| formula | space group | case | functional | remark | result | measured |
|---|---|---|---|---|---|---|
| tetragonal SrMo2Ge2C | P4/mmm | - | HSE | - | calculated bandgap 0.00 eV | - |
| tetragonal Hf2SiGeO8 | I-4m2 | - | mBEEF | - | cell volume per atom 11.1 Å³/atom | - |
| tetragonal AlGa2PBi2 | I-4m2 | - | SevenNet-l3i5 (machine-learned potential) | - | cell volume per atom 28.4 Å³/atom | - |
| monoclinic CeZrPd2Sb2 | C2/m | +3% uniaxial strain along [11-20], other dimensions held | SevenNet-l3i5 (machine-learned potential) | - | highest phonon frequency at q = 0 for the cell used in the calculation 158.8 1/cm; total energy per atom referenced to zero strain 9.823 meV atom⁻¹; uniaxial tensile stress (negative in compression) 4.532 GPa | - |
| wolframite-type gallium orthotantalate | - | - | r²SCAN | - | a 4.594 Å; unit cell dimension b 5.575 Å; unit cell dimension c 4.966 Å; ρ 8.217 g/cc; mean nearest-neighbour distance 1.926 Å; β angle of the conventional unit cell 90.53 degrees | a = 4.592, b = 5.569, c = 4.965 Å (powder, Rietveld refinement, on the paper's own axes) |
| trigonal MgAs2O6 | P-31m | - | EV93 | - | average high-frequency dielectric constant 3.465; direction-averaged n(0) 1.861; linear birefringence (e-ray index minus o-ray index) -0.218 | - |
| Ga2TeS | R3m | - | HSE06+D3(BJ) | - | calculated minimum direct band gap 1.213 eV | - |
| cubic Ba2PSbO6 | Fm-3m | - | r²SCAN | - | enthalpy of formation -2.32 eV per atom | - |
| cubic Ca3HgF8 | Pm-3m | - | LDA | - | calculated bandgap 2.99 eV | - |
| tetragonal LiAl3As2Se2 | P-4m2 | - | GGA-PBEsol | - | enthalpy of formation -0.73 eV per atom | - |
| Rh5Cu | P4/mmm | at 16 GPa | HSE | without LO-TO splitting | highest Γ-point phonon frequency 292 1/cm | - |
| Zr2S | P63/mmc | +1.5% uniaxial strain along [0001] | r2SCAN+SOC | - | electronic density of states near the Fermi level (within about 0.2 eV) 0.432 states/eV per atom; total energy per atom referenced to zero strain 3.201 meV atom⁻¹; uniaxial tensile stress (negative in compression) 3.231 GPa | - |
| tetragonal digallium pentatelluride | I4/m | +2.4% biaxial strain in the (001) plane | PET-MAD-S 1.6 (machine-learned potential) | - | cell volume per atom 33.7 Å³/atom | - |
| rhombohedral KB2BiO6 | R-3 | - | r²SCAN | - | static ε_r 7.9 | - |
| tetragonal CsKLi2S2 | P4mm | on the lattice of CsKLi2Se2 | DD-RSH-CAM | - | calculated bandgap 4.10 eV | - |
| tetragonal Mg2Sc2Cd3Zn | P-4m2 | - | r²SCAN | - | calculated bandgap 0.00 eV | - |
| monoclinic ZrMg5 | P2/m | - | r²SCAN | doubtful: a label or description may not fit the structure that was computed | a 4.525 Å; unit cell dimension b 4.607 Å; unit cell dimension c 6.776 Å | - |
| monoclinic In2AlGaAs2Sb2 | Pm | -1.5% biaxial strain in the (001) plane | HSE | - | calculated bandgap 0.54 eV | - |
| monoclinic HgPbS2 | Cm | - | r²SCAN | - | enthalpy of formation -0.35 eV per atom | - |
| WC-type NbN | P-6m2 | at 2.5 GPa | r2SCAN+rVV10 | - | cell volume per atom 11.0 Å³/atom | NbN (P-6m2) at ambient pressure: volume = 10.44 Å³/atom (diffraction) |
| trigonal BaSr2S3 | P-3m1 | - | GGA-PBEsol | - | cell volume per atom 28.3 Å³/atom | - |
| orthorhombic HfTiTe4 | Imm2 | - | PET-OMat-S (machine-learned potential) | - | enthalpy of formation -0.56 eV per atom | - |
| trigonal Se | P3121 | - | HSE06+D3 | - | calculated bandgap 2.10 eV | band gap = 1.85 eV (300 K) |
| Ga4PAs3 | P3m1 | - | GFN1-xTB (tight binding) | - | cell volume per atom 23.6 Å³/atom | - |